Computed values

1. NaCl-type gallium telluride: r²SCAN+D3(BJ) D(E) averaged from about 0.4 eV below to about 0.4 eV above E$_F$ 0.383 states/eV per atom
2. BaZnBiH [P3m1]: r2SCAN meta-GGA mean atomic volume 24.7 Å^3/atom
3. ZrTiSi$_2$ [Pmn2$_1$]: WC D(E) averaged from about 0.4 eV below to about 0.4 eV above E$_F$ 0.383 states/eV per atom
4. In8TeSeS2 [Pmm2], superlattice, 2/2 stacking: r²SCAN+SOC (remark: doubtful) D(E) averaged from about 0.4 eV below to about 0.4 eV above E$_F$ 0.253 states/eV per atom
5. Nb$_3$V$_3$Ru$_2$ [Amm2], 1 + 1 superlattice: r2SCAN meta-GGA D(E) averaged from about 0.4 eV below to about 0.4 eV above E$_F$ 0.686 states/eV per atom
6. VSeS [P3m1], 3 + 3 superlattice: MS1 D(E) averaged from about 0.4 eV below to about 0.4 eV above E$_F$ 0.486 states/eV per atom, spin polarization near E$_F$ 60.30 %, largest atomic spin magnetic moment 1.245 Bohr magnetons
7. SrCaO$_2$ [R-3m], 1 + 1 superlattice: MACE-MPA-0+D3(BJ) (machine-learned potential) bulk modulus B 102 GPa
8. BaCo$_2$Ga$_2$ [I4/mmm]: r2SCAN meta-GGA D(E) averaged from about 0.4 eV below to about 0.4 eV above E$_F$ 0.652 states/eV per atom
9. FeCo$_2$Ir$_2$ZnGa$_2$ [P4/mmm], 2 + 2 superlattice: vdW-DF2 total magnetic moment per atom 0.57 Bohr magnetons per atom
10. HoCsS$_2$ [R-3m]: MVS (remark: not the ground state) calculated E$_g$ 1.96 eV
11. CoIr$_2$Si$_2$ [P-3m1]: AM05 D(E) averaged from about 0.4 eV below to about 0.4 eV above E$_F$ 0.318 states/eV per atom
12. CaMgPN$_3$ [Cm], 1 + 1 superlattice: HSE06 hybrid DFT absorption edge at α = 10 μm⁻¹ 5.283 eV, R(589 nm) 11.90 %, refractive index n (λ = 589 nm) 2.053, extinction coefficient at 589 nm 0.000, refractive index n (λ = 193 nm) 2.634, extinction coefficient at 193 nm 0.641
13. DyAsO4 [I41/amd]: DFT (PBEsol) mean atomic volume 13.2 Å^3/atom [expt.: volume 13.10 Å³/atom (diffraction)]
14. BaPdRuSiGe [C222], 1 + 1 superlattice: r2SCAN meta-GGA mean atomic volume 21.4 Å^3/atom
15. Mn$_2$FeIr$_2$CoAl$_2$ [P-4m2]: DFT (PBEsol) ΔH$_f$ -0.40 eV/atom
16. CaMgGeSiN$_4$ [P1], 2 + 2 superlattice: HSE06 hybrid DFT average distance from Mg to its 4 nearest neighbors 2.204 angstrom